First-principles data

## CrNaSe2 [P-3m1]
DSH results
magnetic moment: 0.8 μB per atom
experiment: CrNaSe2 (R-3m): saturation moment per atom 0.75 μB (single crystal, in a saturating field, 2 K, SQUID magnetometry)

## AlB4N3As2 [R3m]
PET-MAD-S 1.6 (machine-learned potential) results
bulk modulus: 188 GPa

## Al8Pt2Rh3Ir3 [Fmm2], Fmm2 order with 71% unlike pairs
PET-MAD-S 1.6 (machine-learned potential) results
remark: doubtful: it relaxed to a cell whose proportions differ from the given one's by over 8%
volume: 14 Å³ per atom

## BaGeBr6 [Fm-3m]
evGW0@r2SCAN results
calculated smallest direct gap: 3.601 eV

## Rh5Cr [Cmmm]
PBEsol results
density of states within about 0.2 eV of the Fermi level: 0.971 states/eV per atom
spin polarisation near the Fermi level: 22.35 %
largest spin moment on one atom: 1.277 μB

## Mo5Sb4 [I4/m]
MACE-MPA-0 (machine-learned potential) results
shear modulus (Hill average): 51.59 GPa
Young's modulus (Hill average): 134.1 GPa
elastic constant C11: 164.9 GPa
elastic constant C12: 103.5 GPa
elastic constant C13: 82.55 GPa
elastic constant C33: 146.0 GPa

## CuMnYAs2 [I-4m2]
PBEsol results
remark: not the ground state
formation energy: -0.6 eV per atom

## Ni4Ti3 [I4/mmm]
PBEsol results
formation energy: -0.4 eV per atom

## Ni4Pd5 [Immm], spins alternating (100) planes
r2SCAN results
density: 10.61 g/cm³
mean distance to the nearest neighbour: 2.571 Å

## GaNi2Co [P4/mmm], -2% biaxial strain in the (001) plane
TM results
density of states within about 0.2 eV of the Fermi level: 0.882 states/eV per atom
mean Fermi velocity: 2.126 10⁵ m/s
spin polarisation near the Fermi level: -74.98 %
largest spin moment on one atom: 1.460 μB
energy relative to the unstrained cell: 6.695 meV/atom
mean in-plane stress, positive in tension: -3.719 GPa

## Bi2Ba2O5 [P2_1/c], -0.75% uniaxial strain along [010]
SevenNet-0+D3(BJ) (machine-learned potential) results
volume: 19 Å³ per atom

## Sr2Ni2As2N [C2/m]
r2SCAN results
lattice constant a: 11.59 Å
lattice constant b: 3.969 Å
lattice constant c: 7.051 Å
density: 5.740 g/cm³
mean distance to the nearest neighbour: 2.207 Å
β of the conventional cell: 125.5 °

## Ti2Ag [I4/mmm]
PBEsol results
density of states within about 0.2 eV of the Fermi level: 0.728 states/eV per atom
mean Fermi velocity: 3.214 10⁵ m/s

## MnKFrF5 [Pmmm], +3.6% shear strain between [001] and [100]
AK13 results
largest spin moment on one atom: 3.787 μB

## BiCrS2 [R-3m]
PBEsol+DMFT results
calculated band gap: 0.0 eV

## C6H6B2F2O4 [P-1]
r2SCAN+D4 results
formation energy: -1.0 eV per atom

## Cd2AgCu3Si2S8 [C2]
r2SCAN results
electron effective mass: 0.21 electron masses

## Pb4AlAu3Sr2 [P-4m2]
vdW-DF3-opt1 results
calculated band gap: 0.0 eV

## PbSrSSe [R3m]
r2SCAN results
volume: 29 Å³ per atom

## WNbTa2Se8 [Pmm2]
LAK results
density of states within about 0.4 eV of the Fermi level: 0.498 states/eV per atom

## TlAuSe [Cmcm], on the lattice of KAuSe
HSE06 results
calculated smallest direct gap: 0.906 eV

## RuZrSi [P-62m]
TM results
volume: 16 Å³ per atom
experiment: volume 15.78 Å³/atom (diffraction)

## MnMg3O4 [Cmmm]
HSE06 results
electron effective mass: 0.34 electron masses

## PtCr [Pmma], on the lattice of VPt
r2SCAN results
mean distance to the nearest neighbour: 2.652 Å
mean distance from the Cr site to its 12 nearest neighbours: 2.700 Å